Simulation summary

Compound, Symmetry, Case, Theory, Remark, Result, experiment
Mg2CdZnO4, Cm, -, MACE-MPA-0 (machine-learned potential), -, V/N 10.9 Å³ per atom, -
trimanganese carbide, "Cmcm, #63", under 6 GPa, MACE-MPA-0 (machine-learned potential), -, V/N 8.9 Å³ per atom, -
C2Hf3N2V, "R3m, #160", -, PET-OMAD-S (machine-learned potential), -, bulk modulus B0 247 GPa, -
ordered ZrS1.5Te0.5, "R-3m, #166", -, SevenNet-l3i5 (machine-learned potential), -, elastic constant C44 19.52 GPa; Poisson's ratio νH in the Hill approximation 0.301; polycrystalline longitudinal sound velocity 3.733 km s⁻¹; transverse sound velocity vt of the polycrystalline aggregate 1.991 km s⁻¹; Debye temperature (elastic) 224.1 K, -
simple cubic Bi, Pm-3m, -, PBE+D3(BJ), -, V/N 33.6 Å³ per atom, "Bi (R-3m): volume = 34.99 Å³/atom (4 K, diffraction)"
In2AlSbAs2, I-4m2, -3% biaxial strain in the (001) plane, r2SCAN, -, theoretical band gap 0.27 eV, -
rubidium fluoride, -, "atomically thin sheet, using the CsF cell parameters", HSE06, -, E_vac − E_CBM 0.89 eV, -
CHfNNb, "P4/mmm, #123", -, WC, doubtful: it includes the strain energy of another functional's geometry, ΔHf -1.26 eV/atom, -
AsBrRu, "P-6m2, #187", using the MoAsBr cell parameters, rev-vdW-DF2, -, density of states N(E) averaged over approximately EF ± 0.2 eV 0.822 states/eV per atom; electron spin polarization in an energy window around EF 19.64 %; largest local spin magnetic moment μ_spin 2.003 μB, -
NaO4Zn, "P2/m, #10", -, SevenNet-l3i5 (machine-learned potential), without LO-TO splitting, maximum zone-center phonon frequency (no LO-TO splitting) 1030 1/cm, -
O8TiV3, "P2/m, #10", -, CHGNet 0.3.0 (machine-learned potential), -, bulk modulus B0 191 GPa, -
Cu2GaO4Sc, "P-3m1, #164", -, PBEsol, doubtful, directionally averaged hole effective mass (harmonic mean) 1.251 m₀, -
ordered Ge0.25Si0.75, "P-4m2, #115", -, PBE, -, theoretical minimum direct energy gap 0.832 eV, -
ordered AlSe0.5S0.5, "P63mc, #186", -, PBE+D3(BJ), -, me* 0.49 m₀, -
rhombohedral BiAlO3, R3c, at 2.5 GPa, PET-OMat-S (machine-learned potential), -, V/N 11.2 Å³ per atom, -
GeSi11, "Cm, #8", (001) in-plane biaxial strain of -0.8%, r2SCAN, -, E_strained − E_unstrained 1.626 meV atom⁻¹; mean biaxial stress (tension positive) -1.621 GPa, -
CaNb2O6Pb, "P4/mmm, #123", -, PBEsol, -, density of states N(E) averaged over approximately EF ± 0.2 eV 0.334 states/eV per atom, -
half-Heusler LiMgP, "F-43m, #216", -, GW (G0W0@PBEsol), -, theoretical minimum direct energy gap 3.451 eV, -
ScGaN2, R-3m, +1% biaxial strain in the (10-10) plane, r2SCAN, -, V/N 10.6 Å³ per atom, -
ordered SnS0.25Se0.5Te0.25, "Pmm2, #25", -, MACE-MPA-0 (machine-learned potential), -, lowest optical phonon frequency at Γ (imaginary shown as negative) -98.61 1/cm, -
Cs2CuBiF6, P4/mmm, -, PBEsol, -, shear modulus (VRH average) 15.20 GPa; modulus of elasticity (Hill average) 39.12 GPa; elastic constant C11 108.2 GPa; elastic constant C12 30.84 GPa; elastic constant C13 17.82 GPa; elastic constant C33 20.38 GPa, -
Au2PbPSb, Amm2, +4.5% biaxial strain in the (001) plane, SevenNet-l3i5 (machine-learned potential), -, E_strained − E_unstrained 3.881 meV atom⁻¹; mean biaxial stress (tension positive) 0.464 GPa, -
SrMn2As2, P-3m1, -, PBE, not the ground state, magnetic moment per atom 1.38 μB per atom, -
ordered Sc0.8Ga0.2N, "I4/mmm, #139", using the Sc4InN5 cell parameters, r2SCAN, -, lowest optical phonon frequency at Γ (imaginary shown as negative) -133.6 1/cm, -
BaMnSb2, "I4/mmm, #139", under 4 GPa, PBE+U, -, magnetic moment per atom 0.00 μB per atom, -
ordered W0.5Mo0.5Te2, "Cm, #8", -, PET-OMat-S+D3(BJ) (machine-learned potential), -, V/N 24.4 Å³ per atom, -
RuRhAl2, P4/mmm, -1% uniaxial strain along [110], PBE, -, lowest optical phonon frequency at Γ (imaginary shown as negative) 135.6 1/cm, -
CGeSnTa, "R3m, #160", -, rVV10, -, density of states N(E) averaged over approximately EF ± 0.2 eV 0.425 states/eV per atom; average band velocity magnitude at EF 6.403 10⁵ m/s, -
BSb, P63/mmc, -, rev-vdW-DF2, -, V/N 23.0 Å³ per atom, -
AuInO6P2, "C2, #5", using the InAgP2O6 cell parameters, PBE+D3(BJ), -, average nearest-neighbor distance 1.724 angstrom; mean bond length between the Au site and its 6 nearest neighbours 2.602 angstrom, -
NbAl2, I4/mmm, at 6 GPa, PBEsol, -, density of states N(E) averaged over approximately EF ± 0.2 eV 0.685 states/eV per atom; average band velocity magnitude at EF 4.640 10⁵ m/s, -
PSbScTa, "P-6m2, #187", +1.2% axial strain in the [0001] direction, PBEsol, -, unit cell dimension a 3.706 angstrom; lattice constant c 26.37 angstrom; ρ 8.017 g/cm3; average nearest-neighbor distance 2.609 angstrom; min. Sc–1NN distance 2.582 angstrom; longest Sc–neighbour distance in the first coordination sphere 2.586 angstrom, -